Simulation summary

crystal  space group  system  method  average volume per atom [Å³/atom]  measured
Ni2Al  Cmc21  -  HSE06  11.7  -
SnGe3SeTe3  Pm  -  LDA  25.7  -
WPt  P-1  -  PBEsol  15.2  -
ordered AlP0.8As0.2  I-4  1 GPa  PBEsol  20.7  -
AgBrCl  P21/m  +1% uniaxial deformation along [010]  r2SCAN+D3(BJ)  25.7  -
HfWVN3  Imm2  -  r2SCAN  10.4  -
MgMn4Sn  F-43m  -  HSE06  13.0  -
Zn2Sn2S3Se  Cm  -  N12  24.1  -
ordered Sn0.25Ge0.625Si0.125  P3m1  +1.5% uniaxial deformation along [0001]  r2SCAN  25.7  -
Sr3Se2Te  P-3m1  -  PBEsol  31.9  -
Cs4AuBr2Cl  P2/m  -  r2SCAN  47.2  -
HfAuZn2  Fm-3m  -  MACE-MPA-0 (machine-learned potential)  16.6  -
ordered Si0.5Ge0.5  Imm2  (001) biaxial strain, ε = -0.8%  GFN1-xTB (tight binding)  24.1  -
DyAlO3  R-3c  -  SevenNet-0 (machine-learned potential)  10.4  -
WVC2  Pmm2  -  r2SCAN-L  10.0  -
YRh  P63/mmc  -  r2SCAN+D3(BJ)  21.7  YRh (Pm-3m): volume 19.77 Å³/atom (diffraction)
AuAlSe2  I-42d  -  SevenNet-l3i5 (machine-learned potential)  25.3  -
TiAlC2  P4/mmm  -  PBEsol  9.8  -
ZrSe  P63mc  -  r2SCAN-L  24.2  -
Mo2PtNi  Pmmm  -  LDA  13.6  -
BiGaF6  R-3  (11-20) biaxial strain, ε = +0.5%  PBE0+SOC  16.6  -
Rb2Ra2S3  C2/m  -  r2SCAN  43.6  -
BaCrF6  R-3m  -  PBEsol  13.7  volume 13.83 Å³/atom (diffraction)
Ge5SSe2Te2  R3m  (0001) biaxial strain, ε = -1%  HSE06  24.2  -
MgLa2  Cmcm  -  TM  32.7  -
TiNbPd4  Cmmm  -  PET-MAD-S 1.6 (machine-learned potential)  15.6  -
Pd3Cu2Ge  Cmmm  -2% uniaxial deformation along [010]  HSE06  13.8  -
LaInF6  Fm-3m  -  vdW-DF3-opt1  21.3  -
Mg3CdTe3S  R3m  -  LDA  30.1  -
InAl3P2Sb2  Cm  -  PBEsol  25.6  -
Be2Mg2Se3Te  R3m  -2% uniaxial deformation along [1-100]  LDA  22.0  -
α-rhombohedral B  -  (0001) biaxial strain, ε = +2.4%  LDA  7.3  unstrained B (R-3m): volume 7.32 Å³/atom (diffraction)